Q: What does DFT (PBEsol) give for Ca1 F2 I2 Sr1 [R-3m]?
A: The CBM effective mass is 0.77 m_e.

Task: estimate the HSE06@PBE result for Mo2S3Se [P21/m] (+1.2% biaxial strain in the (001) plane).
Answer: theoretical minimum direct energy gap 1.847 eV

Measurements on Fe (Fm-3m) find a volume of 11.89 Å³/atom (diffraction).
Q: What does PET-OMat-S (machine-learned potential) give for fcc Fe [Fm-3m] (remark: not the ground state)?
A: The atomic volume is 10.3 Å^3/atom.

Q: What does DFT (r2SCAN) give for In3AlN4 [Cm] (+0.75% biaxial strain in the (001) plane)?
A: The distance from N to its farthest first-shell neighbor is 2.226 angstrom and the strain perpendicular to the (001) plane is -0.689 %.

Q: What does hybrid DFT (HSE06) give for Na3BiSe3 [P213] (at 2 GPa)?
A: The theoretical minimum direct energy gap is 2.510 eV.

Q: What does DFT (PBEsol) give for Au2PdSn [Fm-3m]?
A: The enthalpy of formation is -0.15 eV per atom.

Task: estimate the DFT (PBE) result for Nb1 W1 [Cmmm] (under uniaxial strain of -1.5% in the [010] direction).
Answer: frequency of the lowest Γ-point optical mode (negative values denote imaginary frequencies) 157.6 1/cm

Q: What does PET-MAD-S 1.6 (machine-learned potential) give for Cs1 Cu1 S4 Y2 [Cmcm]?
A: The enthalpy of formation is -1.94 eV per atom.

Q: What does DFT (r2SCAN) give for Pt1 Se4 Zr1 [P2/c] ((100) biaxial strain, ε = +0.5%)?
A: The theoretical minimum direct energy gap is 0.542 eV.

In experiments on unstrained SiO2 (P3221), the volume is 12.56 Å³/atom (diffraction).
Task: estimate the PET-OMat-S+D3(BJ) (machine-learned potential) result for low quartz (silicon(IV) oxide) ((0001) biaxial strain, ε = -2%).
Answer: atomic volume 12.2 Å^3/atom

Q: What does DFT (r2SCAN) give for Ga1 In1 O3 [R3c] ((11-20) biaxial strain, ε = -1.6%)?
A: The strain perpendicular to the (11-20) plane is 1.280 %.

Task: estimate the DFT (PBEsol) result for Au1 I1 Te2 [Pmma] ((001) biaxial strain, ε = +1.2%) (remark: doubtful).
Answer: density of states within about 0.2 eV of the Fermi energy 0.116 states/eV per atom